DFT results

formula & space group & system & measured & functional & remark & result \\
\hline
Ga$_3$Al$_2$Sb$_3$Bi$_2$ & R3m, No. 160 & - & - & DFT-PBEsol & - & lattice constant a 4.393 Å; lattice constant c 53.80 Å; density 5.799 g/cm³; mean distance to the nearest neighbour 2.677 Å; shortest distance from Ga to its first shell of neighbours 2.652 Å; longest distance from Ga to its first shell of neighbours 2.733 Å \\
beta-manganese(IV) oxide & P4$_2$/mnm, No. 136 & -1.5% biaxial strain in the (001) plane & unstrained MnO2 (pyrolusite (beta, rutile type), P42/mnm): density 5 g/cm³ (approximate value); unstrained MnO2 (pyrolusite (β, rutile type), P42/mnm): a = 4.39, c = 2.87 Å & DFT-PBEsol & - & lattice constant a 4.310 Å; lattice constant c 2.864 Å; density 5.427 g/cm³; mean distance to the nearest neighbour 1.854 Å; shortest distance from Mn to its first shell of neighbours 1.854 Å; longest distance from Mn to its first shell of neighbours 1.864 Å \\
hexagonal Pd$_2$Ge & - & - & a = 6.67 Å (C22), density 10.69 g/cm³ (Fe2P type, X-ray density) & DFT-PBEsol & - & lattice constant a 6.673 Å; lattice constant c 3.443 Å; density 10.71 g/cm³; mean distance to the nearest neighbour 2.521 Å; shortest distance from Ge to its first shell of neighbours 2.470 Å; longest distance from Ge to its first shell of neighbours 2.682 Å \\
ZrTaNb2N4 & P-6m2 & +1.5% uniaxial strain along [0001] & - & DFT-r2SCAN & - & lattice constant a 3.000 Å; lattice constant c 11.35 Å; density 9.651 g/cm³; mean distance to the nearest neighbour 2.217 Å; shortest distance from Ta to its first shell of neighbours 2.225 Å; longest distance from Ta to its first shell of neighbours 2.225 Å \\
SnZrGe$_2$Se$_8$ & Pmm2, No. 25 & at 2 GPa & - & PBE+D3(BJ) & - & lattice constant a 3.641 Å; lattice constant b 5.268 Å; lattice constant c 14.18 Å; density 6.026 g/cm³; mean distance to the nearest neighbour 2.586 Å; shortest distance from Se to its first shell of neighbours 2.488 Å \\
Mo3VS7Se & Cm & at 4 GPa & - & PBE+D3(BJ) & - & lattice constant a 23.69 Å; lattice constant b 3.128 Å; lattice constant c 5.418 Å; density 5.455 g/cm³; mean distance to the nearest neighbour 2.368 Å; shortest distance from Se to its first shell of neighbours 2.447 Å \\
Ni$_6$GeSi & P4/mmm, No. 123 & -3% biaxial strain in the (001) plane & - & DFT-PBE & - & lattice constant a 3.435 Å; lattice constant c 7.299 Å; density 8.731 g/cm³; mean distance to the nearest neighbour 2.429 Å; shortest distance from Ni to its first shell of neighbours 2.429 Å; longest distance from Ni to its first shell of neighbours 2.541 Å \\
CdZn$_2$Se$_3$ & P3m1, No. 156 & +1% uniaxial strain along [11-20] & - & DFT-r2SCAN & - & lattice constant a 4.094 Å; lattice constant c 20.34 Å; density 5.361 g/cm³; mean distance to the nearest neighbour 2.485 Å; shortest distance from Cd to its first shell of neighbours 2.604 Å; longest distance from Cd to its first shell of neighbours 2.643 Å \\
MoVS$_4$ & - & 2D sheet & - & DFT-PBEsol & - & lattice constant a 3.137 Å; lattice constant b 5.445 Å; mean distance to the nearest neighbour 2.344 Å; height between the outermost atoms 3.054 Å; shortest distance from Mo to its first shell of neighbours 2.379 Å; longest distance from Mo to its first shell of neighbours 2.384 Å \\
TiHf$_2$SiO$_8$ & Pm, No. 6 & - & - & DFT-r2SCAN & - & lattice constant a 4.576 Å; lattice constant b 3.046 Å; lattice constant c 9.252 Å; density 7.224 g/cm³; mean distance to the nearest neighbour 1.919 Å; β of the conventional cell 91.04 ° \\
ScInAlN3 & P3m1 & - & - & DFT-PBE & - & lattice constant a 3.148 Å; lattice constant c 7.680 Å; density 5.762 g/cm³; mean distance to the nearest neighbour 2.189 Å \\
Ti$_2$NbTa$_2$C$_5$ & R3m, No. 160 & at 3 GPa & - & DFT-r2SCAN & - & lattice constant a 3.119 Å; lattice constant c 38.11 Å; density 9.474 g/cm³; mean distance to the nearest neighbour 2.196 Å; shortest distance from Ta to its first shell of neighbours 2.202 Å; longest distance from Ta to its first shell of neighbours 2.224 Å \\
La$_2$WTe$_6$ & R$\bar{3}$, No. 148 & at 1.5 GPa & - & DFT-PBE & - & lattice constant a 7.815 Å; lattice constant c 15.49 Å; density 7.463 g/cm³; mean distance to the nearest neighbour 2.838 Å; mean distance from the Te site to its first shell of neighbours 2.725 Å \\
Sn$_2$FeNbO$_6$ & P4/mmm, No. 123 & at 6 GPa & - & DFT-PBEsol & - & lattice constant a 3.895 Å; density 6.872 g/cm³; longest distance from Fe to its first shell of neighbours 1.947 Å \\
Sr$_2$HfMnO$_6$ & P4/mmm, No. 123 & -1.2% biaxial strain in the (001) plane & - & DFT-PBEsol & not the ground state & lattice constant a 3.940 Å; lattice constant c 7.840 Å; density 6.884 g/cm³; mean distance to the nearest neighbour 2.076 Å; shortest distance from Hf to its first shell of neighbours 1.970 Å; longest distance from Hf to its first shell of neighbours 2.075 Å \\
Zr$_3$Al$_3$C$_5$ & P6$_3$/mmc, No. 194 & -1.2% biaxial strain in the (11-20) plane & unstrained Zr3Al3C5 (P63/mmc): a = 3.347, c = 27.642 Å (powder, X-ray diffraction), density 5.02 g/cm³ (ceramic) & DFT-PBEsol & - & lattice constant a 3.310 Å; lattice constant c 27.14 Å; density 5.298 g/cm³; mean distance to the nearest neighbour 2.119 Å; shortest distance from C to its first shell of neighbours 1.919 Å; longest distance from C to its first shell of neighbours 2.356 Å \\